DFT results

At the r2SCAN level, Zn₂SrGe₂ in I4/mmm (+2% uniaxial deformation along [100]) shows an average volume per atom of 20.5 Å^3/atom.
At the PBEsol level, Mg₃Sb₂As₂P₂ in Cmm2 (+0.5% uniaxial deformation along [010]) shows a density of electronic states g(E) within roughly 0.2 eV on either side of the Fermi level of 0.252 states/eV per atom, an E_strained − E_unstrained of 0.039 meV atom⁻¹ and a σ (uniaxial, tension positive) of 0.155 GPa.
At the r2SCAN+D3(BJ) level, NbW₃S₇Se in P3m1 ((0001) in-plane biaxial strain of +2%, no out-of-plane cell relaxation) shows a calculated bandgap of 0.00 eV.
According to LDA, Mg3SbH3 in Pm-3m has an average volume per atom of 19.9 Å^3/atom.
At the SevenNet-0 (machine-learned potential) level, GaInSb₂ in P3m1 (biaxially strained by -2% in the (0001) plane) (remark: without LO-TO splitting) shows a maximum zone-center phonon frequency (no LO-TO splitting) of 177 cm^-1.
At the SCAN level, cubic perovskite PbGeO₃ (+2% uniaxial deformation along [001]) shows an average volume per atom of 11.4 Å^3/atom. In the lab, unstrained PbGeO3 (R-3) shows a volume of 17.08 Å³/atom (293 K, diffraction).
At the r2SCAN level, Ca3Hf3Pb2C2 in P-4m2 shows a density of electronic states g(E) within roughly 0.2 eV on either side of the Fermi level of 0.518 states/eV per atom.
At the PBE level, rutile MgF2 in P42/mnm shows a frequency of the lowest Γ-point optical mode (negative values denote imaginary frequencies) of 91.36 cm^-1.
At the PBE level, Ga₃In₂NAs₄ in R3m shows a density of electronic states g(E) within roughly 0.2 eV on either side of the Fermi level of 0.107 states/eV per atom.
According to vdW-DF-cx, Mo₃WS₈ in Cm (-1% uniaxial deformation along [010]) has an E_strained − E_unstrained of 1.252 meV atom⁻¹ and a σ (uniaxial, tension positive) of -2.328 GPa.
According to HSEsol, CoNaF₄ in Cmmm (biaxially strained by -1.5% in the (001) plane) has a calculated bandgap of 3.98 eV.
According to PBE, Li3V2SbO6 in C2/m has a unit-cell edge length a of 5.359 Å, a b-axis lattice constant of 9.495 Å, a cell length c of 5.175 Å, a theoretical density of 4.497 g/cm^3, a ⟨dNN⟩ of 2.053 Å and a β (conventional cell) of 107.3 °.